Formula & Symmetry & Case & Theory & Remark & Result & observed \\
\hline
ScAl3O6 & R3 & - & GGA-PBE & doubtful & harmonic average of the effective mass of holes over crystal directions 1.033 mₑ & - \\
gallium(II) telluride & - & 2D slab, uniaxially strained in-plane by +6%, normal to a shortest lattice vector, remaining dimensions unchanged & r²SCAN & - & ionization energy 5.45 eV & - \\
marcasite-type RuTe2 & Pnnm & - & PET-OMat-S (machine-learned potential) & - & softest optical mode frequency at q = 0 (negative if unstable) 99.55 cm^-1 & - \\
zinc-blende hafnium monocarbide & - & - & GGA-PBE & - & Hill-averaged shear modulus GH 31.74 GPa; Young's modulus (Voigt–Reuss–Hill average) 89.26 GPa; elastic constant C11 174.0 GPa; elastic constant C12 150.7 GPa; elastic constant C44 60.31 GPa & HfC (Fm-3m): Young's modulus 428 GPa (nanoindentation); HfC (rock salt, Fm-3m): shear modulus 179 GPa \\
Zn2SSe & P3m1 & - & GGA-PBEsol & - & formation energy from the elements -0.72 eV per atom & - \\
LaBiAl2O6 & R32 & (0001) biaxial strain, ε = -0.75% & GGA-PBE & - & lattice strain perpendicular to the (0001) planes 0.367 % & - \\
Ge2Si & I4/mmm & - & GGA-PBE & doubtful & density of electronic states g(E) within roughly 0.2 eV on either side of the Fermi level 0.437 states/eV per atom & - \\
AlBN2 & P-6m2 & - & revPBE & - & theoretical direct gap Eg,dir 2.382 eV & - \\
Nb3Mo3CoAg & R3 & - & GGA-PBEsol & - & density of electronic states g(E) within roughly 0.2 eV on either side of the Fermi level 1.144 states/eV per atom; spin polarisation of the electronic states near the Fermi level 11.27 %; maximum atom-resolved spin moment 1.062 Bohr magnetons & - \\
InGaS2 & - & 2D slab, biaxial strain ε∥ = -3% & GGA-PBEsol & doubtful & electron affinity 4.27 eV & - \\
NaBiS2 & I41/amd & +2% biaxial strain in the (001) plane & GGA-PBEsol & - & mean atomic volume 23.7 Å^3/atom & - \\
Mo2Ga5 & P4/mbm & - & GGA-PBE & - & density of electronic states g(E) within roughly 0.4 eV on either side of the Fermi level 0.491 states/eV per atom & - \\
Hf2ZrCN2 & Pm & - & SCAN & - & theoretical VBM–CBM gap 0.00 eV & - \\
lead metastannate & Cmcm & - & MACE-MPA-0+D3(BJ) (machine-learned potential) & - & formation energy from the elements -1.64 eV per atom & - \\
CdMnCl4 & - & 2D slab, in-plane uniaxial ε = +2%, ⊥ shortest lattice translation & GGA-PBE & doubtful & average electron effective mass 1.03 mₑ & - \\
TaNiAl2 & I-4m2 & +3% uniaxial strain along [110], other dimensions held & EAM (force field) & doubtful: it relaxed to a cell whose proportions differ from the given one's by over 8% & total energy per atom referenced to zero strain 7.638 meV atom⁻¹; axial stress under uniaxial loading (tensile positive) 5.024 GPa & - \\
AuCu3Sn4 & P2/m & at 4.5 GPa & GGA-PBE & - & cell length a 5.136 Å; lattice parameter b 4.181 Å; lattice constant c 7.250 Å; crystallographic density Dx 9.198 g/cm^3; avg. NN distance rNN 2.617 Å; distance from tin to the closest atom in its first coordination shell 2.637 Å & - \\
Si5C & P3m1 & - & SCAN & - & density of electronic states g(E) within roughly 0.2 eV on either side of the Fermi level 0.051 states/eV per atom & - \\
HgMgSe2 & P3m1 & - & MACE-MPA-0 (machine-learned potential) & - & formation energy from the elements -0.73 eV per atom & - \\
L12 TiNi3 & - & - & GGA-PBEsol & - & density of electronic states g(E) within roughly 0.2 eV on either side of the Fermi level 0.493 states/eV per atom; ⟨vF⟩ 1.906 10⁵ m/s; Hill-averaged shear modulus GH 107.1 GPa; Young's modulus (Voigt–Reuss–Hill average) 275.2 GPa; elastic constant C11 318.4 GPa; elastic constant C12 161.5 GPa & - \\
Pb3Zr3In2N2 & P-4m2 & - & GGA-PBEsol & - & formation energy from the elements -0.31 eV per atom & - \\
MgCd3ZnTe5 & Cm & -1% biaxial strain in the (001) plane & GGA-PBEsol & - & theoretical direct gap Eg,dir 1.012 eV & - \\
Fe2Pt3Ni3 & P-4m2 & (001) biaxial strain, ε = -3% & GGA-PBEsol & - & density of electronic states g(E) within roughly 0.2 eV on either side of the Fermi level 0.909 states/eV per atom; spin polarisation of the electronic states near the Fermi level -51.88 %; maximum atom-resolved spin moment 2.969 Bohr magnetons; total energy per atom referenced to zero strain 25.31 meV atom⁻¹; average in-plane stress (σxx + σyy)/2 (tensile > 0) -11.05 GPa & - \\
CuCd4P3 & P-6m2 & at 1 GPa & GGA-PBEsol & - & mean atomic volume 19.4 Å^3/atom & - \\